Simulation summary

- cation-initiated GaIn3P4 on GaAs under +2.5% strain: HSE06 with PBE spin-orbit shift and PBE potential alignment (remark: positive if it keeps its carrier in the second material) VBM offset 0.444 eV, CBM offset 0.216 eV
- orthorhombic CdBrCl (Pnma, No. 62), H in an interstitial position (H_i): r²SCAN+rVV10, against HSE06's band edges donor level of interstitial hydrogen below the conduction-band minimum 0.76 eV, EA − EV 3.03 eV, energy separation between the deepest defect level and the nearest band edge 0.76 eV
- orthorhombic Mg2ZnO3 (Immm, No. 71): r²SCAN elastic shear modulus 110 GPa, Young modulus 274 GPa
- K2NiF4-type Rb2ZnF4 (I4/mmm): r²SCANh calculated minimum direct band gap 7.60 eV, ρ 4.47 g/cm3
- hexagonal RaPt (P63/mmc, No. 194): r²SCAN total magnetic moment per atom 0.0 μ_B/atom
- as-grown Ge:Ga (Ga concentration 10^20.6 cm⁻³, growth at 900 °C): our DFT code (r²SCAN) log₁₀ of the hole density in cm⁻³ 20.60
- thenardite-type cadmium orthosilicate: r²SCAN E_form -2.1 eV/atom
- tetragonal ZrAu5Al2 (P4/mmm, No. 123): r²SCAN (remark: the magnetic order is undecided) total magnetic moment per atom 0.1 μ_B/atom
- orthorhombic Ra3CoScO6 (Cmcm, No. 63): r²SCAN E_form -2.6 eV/atom
- monoclinic BeW2S7 (C2, No. 5): DD-r²SCANH with spin-orbit coupling smallest vertical gap relative to the band gap Eg, both from DD-r2SCANH 0.17 eV
- monoclinic NbVO4F2 (P21, No. 4): r²SCAN volume 14 Å^3/atom
- PdAgH (P4/mmm): r²SCAN E_form -0.1 eV/atom
- rosiaite-type lead metaantimonate: r²SCAN electron effective mass m* 0.44 m₀
- tetragonal CsBaRu4P4 (P4/mmm, No. 123), (001) surface plane: GGA-PBE γ_surf 0.3 J/m2
- cubic RbBaPt4 (F-43m, No. 216): GGA-PBE total magnetic moment per atom 0.0 μ_B/atom
- tetragonal Gd2PtAl4Si2 (I4/mmm, No. 139): r²SCAN volume 19 Å^3/atom
- cubic rubidium fluosilicate (Rb2SiF6) (Fm-3m, No. 225): an estimate of Eu²⁺'s light (r²SCAN+U ΔSCF and a learned potential's force constants, scaled to measurement) estimated Eem(Eu²⁺, 5d → 4f) 3.73 eV
- LuZr2Te6 (P-31m): GGA-PBE total magnetic moment per atom 0.0 μ_B/atom
- H2N–Si–Si(O)–Cl surface dimer: VASP (PBE, half hole) ΔEB(O 1s) -1.54 eV, Si(2p) core-electron binding energy shift at the left atom 0.44 eV
- hexagonal Li4Pt3 (P6/mmm, No. 191), (0001) surface plane: GGA-PBE γ_surf 0.6 J/m2
- orthorhombic MgTeO4 (Cmmm, No. 65): HSE06 with spin-orbit coupling offset of the lowest direct bandgap above the fundamental bandgap (HSE06 hybrid functional with spin–orbit interaction) 0.00 eV, spin–orbit lowering of the HSE06 gap Eg -0.01 eV
- Pd5TlAs (P4/mmm): r²SCAN ρ 11.66 g/cm3, E_compound − E_competing phases -56 meV/atom, atomisation energy per atom 4.01 eV/atom, N(EF) 0.15 per eV per atom
- GeNbS (P4/nmm): r²SCAN+rVV10 ρ 6.74 g/cm3, E_compound − E_competing phases 217 meV/atom, atomisation energy per atom 5.30 eV/atom, N(EF) 0.54 per eV per atom
- cubic PaOs3B (Pm-3m, No. 221), (100) surface plane: r²SCAN γ_surf 2.7 J/m2
- rhombohedral trizinc tellurate (Zn3TeO6) (R-3, No. 148): r²SCAN E_form -1.4 eV/atom
- −2%-strained H3C–Si–Si–OH dimer configuration: r²SCAN ΔSCF with a full core hole ΔEB(O 1s) 0.09 eV, Si(2p) core-electron binding energy shift at the left atom 0.24 eV
- orthorhombic cesium metatantalate (CsTaO3) (Pbcm, No. 57): r²SCAN high-frequency dielectric constant ε∞ (r2SCAN) 2.94
- orthorhombic K2PtS2 (Immm, No. 71): HSE06 calculated minimum direct band gap 3.05 eV
- Li2La2Ge3 (Cmcm), (010) surface: GGA-PBE γ_surf 0.9 J/m2
- In2AsP at a strain of +1%: GGA-PBEsol mixing enthalpy ΔH_mix relative to the binaries 5.9 meV/atom
- rhombohedral Ag2BiTaO6 (R3, No. 146): r²SCAN ρ 8.22 g/cm3, E_compound − E_competing phases 125 meV/atom, atomisation energy per atom 4.70 eV/atom
- Si: the Si(001) surface with 1 C, 1 Si, 1 Sn and 2 H added, structure 7b2b21: r²SCAN energy change from the start -0.43 eV